Within r2SCAN meta-GGA, CuGa2 [Fm-3m] is found to have a cell volume per atom of 16 Å³ per atom. In experiments on CuGa2 (P4/mmm), the volume is 15.59 Å³/atom (diffraction).
Within HSE06 hybrid DFT, YCuZnAs2 [P3m1] is found to have a cell volume per atom of 20 Å³ per atom.
Within r²SCAN+rVV10, Hg$_2$SiSe$_4$ [I$\bar{4}$] is found to have a cell volume per atom of 26 Å³ per atom.
Within r2SCAN meta-GGA, YTh2H6 [Immm] is found to have a cell volume per atom of 13 Å³ per atom.
Mn$_3$Ta$_6$O$_{11}$ [P$\bar{3}$m1] was studied in r²SCAN+U, where its cell volume per atom equals 12 Å³ per atom.
RbTaTeO6 [Imma] was studied in r2SCAN meta-GGA, where its cell volume per atom equals 15 Å³ per atom.
TiNbO$_3$N [P2$_1$/c] was studied in r2SCAN meta-GGA, where its cell volume per atom equals 10 Å³ per atom.
Within r2SCAN meta-GGA, MoTc$_3$Rh$_2$Si$_6$ [P3] is found to have a cell volume per atom of 13 Å³ per atom.
Within r2SCAN meta-GGA, YCoC [P4/mmm] is found to have a cell volume per atom of 15 Å³ per atom.
Within r2SCAN meta-GGA, K6O [P-3m1] is found to have a cell volume per atom of 49 Å³ per atom.
Within r2SCAN meta-GGA, Sc$_2$CuN [I4mm] is found to have a cell volume per atom of 14 Å³ per atom.
Within r²SCAN+rVV10, Y$_6$Bi$_2$O$_7$ [P$\bar{4}$m2] is found to have a cell volume per atom of 18 Å³ per atom.